DFT results

Calculations on Zr2WCo3AlGe2 (Pm) with HSE03 yield a theoretical band gap of 0.00 eV.
With HSE06+D3(BJ), we obtain for Pd2GeS6 (C2/m) (remark: doubtful: it includes the strain energy of another functional's geometry) an energy of formation of -0.34 eV/atom.
Calculations on Hg4S2SeTe (P-4m2) with PBEsol yield a bulk modulus of 52 GPa.
With PBEsol, we obtain for Ir2Co3PtAl2 (Pmmm) a net moment of 0.59 μB/atom.
Calculations on FeIr2Ga3 (P4/mmm) with r2SCAN yield a bulk modulus of 234 GPa.
With PET-OMat-S (machine-learned potential), we obtain for MnP-type IrSi (under biaxial strain of +1.5% in the (001) plane) a volume of 14.8 Å³/atom. In experiments on unstrained IrSi (Pnma), the volume is 13.99 Å³/atom (diffraction).
With MS-PBEl, we obtain for Sr3RuSe6 (R-3c) (remark: doubtful: it includes the strain energy of another functional's geometry) an energy of formation of -1.03 eV/atom.
With HSE06, we obtain for Cs6AgAuS2 (P-6m2) a theoretical band gap of 2.25 eV.
Calculations on YRu3AlSn (P63/mmc) (under biaxial strain of +1.2% in the (0001) plane) with HSE06 yield a density of states within about 0.4 eV of the Fermi level of 0.628 states/eV per atom.
Calculations on Ti2Co7 (C2/m) with r2SCAN (remark: doubtful) yield a density of states within about 0.2 eV of the Fermi level of 0.888 states/eV per atom, a spin polarisation near the Fermi level of -47.01 % and a largest spin moment on one atom of 1.821 μB.
Calculations on TiSnSSe3 (Cm) (under biaxial strain of +2% in the (100) plane) with rev-vdW-DF2 yield a volume of 23.9 Å³/atom.
Calculations on YSc2AlN4 (C2/m) (under biaxial strain of -1% in the (010) plane) with r2SCAN yield a mean electron mass of 0.31 m_e.